According to r2SCAN, TeO<sub>3</sub> (No. 227) has an atomic volume of 15.7 Å^3/atom. In the lab, TeO3 (R-3c) shows a volume of 11.27 Å³/atom (diffraction).
According to r2SCAN, Ti4B2N (C2/m) has an E<sub>f</sub> of -1.12 eV per atom.
According to r²SCAN+rVV10, AuRuF<sub>7</sub> (No. 15) has a calculated smallest direct gap of 1.12 eV.
At the r2SCAN level, Co2O(AsO4) (C2/c) shows a maximum local moment m<sub>max</sub> of 2.75 μ_B, a saturation magnetization of 0.00 T and an energy of the lowest non-ferromagnetic order relative to the ferromagnetic state of -129 meV per magnetic atom.
According to PBEsol, Hf<sub>3</sub>V<sub>8</sub>Mn (No. 115) has a maximum local moment m<sub>max</sub> of 2.05 μ_B, a saturation magnetization of 0.00 T, a magnitude of the spin polarisation of the Fermi-level density of states of 0.00 % and an energy of the lowest non-ferromagnetic order relative to the ferromagnetic state of -5 meV per magnetic atom.
At the r²SCAN+rVV10 level, RbCuS (Cmcm) shows a density of 3.43 g/cm³, an energy relative to competing phases of -13 meV atom⁻¹ and an atomization energy per atom of 3.54 eV per atom.
At the r2SCAN level, ZrMo<sub>3</sub>B<sub>2</sub>C<sub>2</sub> (No. 38) shows a total magnetic moment per atom of 0.00 μB/atom.
At the r²SCAN+rVV10 level, Ag3RuCl6 (Pna2_1) shows an E<sub>f</sub> of -0.71 eV per atom.
At the r2SCAN level, YAu<sub>3</sub>O<sub>6</sub> (No. 2) shows an E<sub>f</sub> of -1.08 eV per atom.
At the r²SCAN+rVV10 level, Cu<sub>2</sub>Zn<sub>3</sub>S<sub>4</sub> (No. 4) shows a density of 4.67 g/cm³, an energy relative to competing phases of 31 meV atom⁻¹ and an atomization energy per atom of 3.54 eV per atom.
At the r2SCAN level, Ti<sub>2</sub>VMoB<sub>8</sub> (No. 160) shows a total magnetic moment per atom of 0.00 μB/atom.
At the r2SCAN level, CrB-type YCo (remark: not an altermagnet) shows a degree of spin polarisation of a current flowing in the best direction of 0.00 %, a largest altermagnetic band splitting of 0.00 eV and a mean altermagnetic spin-splitting energy ⟨ΔE⟩ of 0.000 eV.